Calculations on Li4SnPbS4Se2 (space group Cm) with DFT (LDA) (remark: doubtful: it includes the strain energy of another functional's geometry) yield an energy of mixing ΔE_mix (reference states: Li2SnS2Se and Li2PbS2Se, both in space group Cmc21) of -0.221 meV per atom.

Calculations on Zr3MoC2N2 (space group Cm) with DFT-r2SCAN yield a ΔEf of -1.20 eV per atom.

Calculations on the (110) face of W4Pt5Cu (space group P4/mmm) (film thickness 7.7 Å) with r2SCAN+SOC yield a DOS near EF (about ±0.2 eV) of 0.679 states/eV per atom.

With DFT-PBEsol, we obtain for the (110) surface of CrTiZrN3 (space group I4mm) (4.3 Å film) a surface energy of 1.34 J/m^2.

Calculations on the (010) surface of Sn2GeSi (space group P21/m) (4.3 Å film, hydrogen-capped) with DFT-HSE06 yield a slab thickness between the outermost non-H nuclei of 2.126 Å and a smallest separation between two non-hydrogen atoms of 2.385 Å.

Calculations on a neutral Sc vacancy defect (4-fold site) in Sc4GeO8 (space group C2/m) (calculated in a cell of 26 atoms) with DFT (LDA) yield a total spin magnetic moment of the cell of 1 μB and a highest spin magnetic moment among all atomic sites of 0.663 μB.

Calculations on the (110) face of Al2GeTe (space group I-42d) (film thickness 14.8 Å) with DFT-PBEsol yield a calculated minimum vertical band gap of 0.654 eV.

Calculations on the (010) surface of CdHg4ZnS6 (space group Cm) (18.4 Å film) with r2SCAN+SOC yield a calculated bandgap of 0.86 eV.

Calculations on MgTe2 (space group Pnnm) with PET-OMAD-S (machine-learned potential) yield an average volume per atom of 29.5 Å³/atom. Experiment gives MgTe2 (Pa-3) a volume of 28.89 Å³/atom (diffraction).

With optB88-vdW, we obtain for CaPtO3 (space group P6_322) (remark: doubtful) a hole conductivity effective mass (directional harmonic mean) of 2.340 m0.

With DFT-r2SCAN, we obtain for Ru3Pt3Ag4Cu4 (space group P-1) an incompressibility of 173 GPa.

Calculations on a Mg-on-Hf substitution in 1T-HfS2 (1 in every 9 substituted) with DFT-PBEsol (remark: doubtful: it includes the strain energy of another functional's geometry) yield a ΔE_sub of 4.22 eV.

Calculations on ScTi4Rh5 (space group P4/mmm) with HSE12s yield a calculated bandgap of 0.00 eV.

Calculations on Ti4VGe3 (space group I4/mcm) with HSE12s yield a calculated bandgap of 0.00 eV.

With DFT (LDA), we obtain for a Si-on-Ga substitution (site 2 of 3) in Ba2PtPd3Ga4 (space group C222) (1 in every 12 substituted) (remark: doubtful: it includes the strain energy of another functional's geometry) a ΔE_sub of 0.01 eV.

With r2SCAN+rVV10+SOC, we obtain for an In-on-Ga substitution (site 6 of 6) in Ga6NP2As3 (space group Pm) (1 in every 12 substituted) a ΔE_sub of 0.71 eV.

Calculations on Tl2SeI4 (space group I4/mmm) with DFT-HSE06 yield a calculated minimum vertical band gap of 2.328 eV and a hole conductivity effective mass (directional harmonic mean) of 0.780 m0.

With HISS, we obtain for the (10-10) face of La2Fe3 (space group P-3m1) (film thickness 10.5 Å) a calculated bandgap of 0.00 eV.

With DFT-r2SCAN, we obtain for a Pb-on-In substitution (next to 2 As and 2 Sb) in In3Al3As4Sb2 (space group Cm) (1 in every 9 substituted) (remark: doubtful) a ΔE_sub of 1.26 eV.

With DFT-r2SCAN, we obtain for an As-on-Ge substitution in BaMnGa2Ge (space group P2/m) (1 in every 6 substituted) a DOS near EF (about ±0.4 eV) of 0.406 states/eV per atom.

Calculations on the (10-10) face of Ru5Ni (space group R32) (film thickness 6.6 Å) with DFT-PBEsol yield a calculated bandgap of 0.00 eV.

With DFT (LDA), we obtain for a Nb-on-Cr substitution in V7Cr (space group I4/mmm) (1 in every 4 substituted) (remark: doubtful: it includes the strain energy of another functional's geometry) a ΔE_sub of 0.48 eV.

Calculations on AgLi2AsTe4 (space group I-42m) with optB86b-vdW (remark: doubtful: it includes the strain energy of another functional's geometry) yield a ΔEf of -0.26 eV per atom.

With DFT-r2SCAN, we obtain for a Cu-on-Fe substitution in SrFe2P4 (space group I4/mmm) (1 in every 8 substituted) a lattice constant a of 6.622 Å, a lattice parameter c of 5.340 Å, a doped-site bond distance d_avg, averaged over the 4 nearest neighbours of 2.281 Å and a lattice volume change on a per-atom basis of 0.969 %.

Calculations on the (010) face of AgBi2S3Cl (space group P2_1/m) (film thickness 7.9 Å) with DFT (LDA) yield a VBM depth below vacuum of 5.33 eV.

With DFT-PBEsol, we obtain for the (010) face of Sr2Ir2CuSi3 (space group Amm2) (film thickness 6.3 Å) an E_vac − EF of 3.71 eV.

With DFT-PBEsol, we obtain for the (110) face of α-LiBi (film thickness 11.8 Å) (remark: doubtful) an E_vac − EF of 4.00 eV.

Calculations on a neutral O vacancy (3-fold site) in MgTi4O8 (space group I-4m2) (26-atom cell, from the pure elements) with SevenNet-l3i5 (machine-learned potential) yield an E_form of 5.24 eV.

With MACE-MPA-0 (machine-learned potential), we obtain for the (100) face of SrTcO3 (space group C2/m) (film thickness 18.2 Å) a surface energy of 0.58 J/m^2.

With DFT-r2SCAN, we obtain for neutral N in an interstitial position in NiHg4 (space group Im-3m) (calculated in a cell of 25 atoms) a DOS near EF (about ±0.4 eV) of 0.325 states/eV per atom.

Calculations on a P-on-Te substitution (3-fold site) in Sn2Te3 (space group R-3m) (1 in every 21 substituted) with MS-B86bl (remark: doubtful: it includes the strain energy of another functional's geometry) yield a ΔE_sub of 0.92 eV.

Calculations on the (11-20) face of TiCo2Al2 (space group R3m) (film thickness 4.1 Å) with DFT-PBEsol yield an E_vac − EF of 4.01 eV.